First-principles data

KWOsO6 [#149] by HSE => calculated electronic band gap 1.82 eV
CsCd4Bi3 [#123], -1.2% strain applied along the [110] axis by GGA-PBEsol => calculated electronic band gap 0.00 eV
LaSi2 (lanthanum disilicide) [#141], same cell size and shape as YSi2 by HSEsol => calculated electronic band gap 0.00 eV [experiment: unstrained LaSi2 (I41/amd): band gap = 0 eV (a metal, no gap)]
RbCO [#139] by GGA-PBEsol => calculated electronic band gap 2.28 eV
C4H5N3O5 [#2], under 2 GPa pressure by TM => calculated electronic band gap 2.55 eV
Nb4SiC5 [#160], same cell size and shape as Ge4SiC5 by LAK => calculated electronic band gap 0.00 eV
AgZnCdTlS4 [#5] by GGA-PBEsol => calculated electronic band gap 0.28 eV
HgZn3STe3 [#160] by HSE => calculated electronic band gap 0.57 eV
Li6H2ClF3 [#8] by DD-r²SCANH+SOC => calculated electronic band gap 7.46 eV
Pb7SnS6Se2 [P2/m] by HSE => calculated electronic band gap 0.54 eV
Ti3STe5 [#156], biaxial ε∥ = +3%, (0001) plane by HSE06+D3(BJ) => calculated electronic band gap 0.00 eV
C6H8B2Te4 [#2] by DD-PBE0 => calculated electronic band gap 3.09 eV